Calculated properties

compound; symmetry; case; functional; remark; computed band gap [eV]; lab value
NiCo4WSi9; R3m; -2.4% strain applied along the [1-100] axis; HSE06 hybrid DFT; -; 0.0; -
Ni5PdB2; Immm; -; HSE06 hybrid DFT; -; 0.0; -
CuScS2; R-3m; -; HSE06 hybrid DFT; -; 2.4; CuScS2 (P3m1): band gap 2.05 eV (powder, diffuse reflection spectroscopy)
FeCu12In3; P4/mmm; +3% uniaxial strain along [100]; r2SCAN meta-GGA; -; 0.0; -
Nb13LiO33; C2/m; sheared by +2.25% between the [100] and [010] axes; HISS; doubtful: the cells may differ in a second way, such as a distortion that only some of them made, so their differences needn't come from the stated change; 4.0; -
WBi2O6; Aea2; -4.5% equibiaxial strain in (001); SCAN; -; 2.3; -
Bi2Sb2STe5; P2/m; +0.5% equibiaxial strain in (001); r2SCAN+D3(BJ); -; 0.4; -
PtCr2WN; P4/mmm; -; HSE03; -; 0.0; -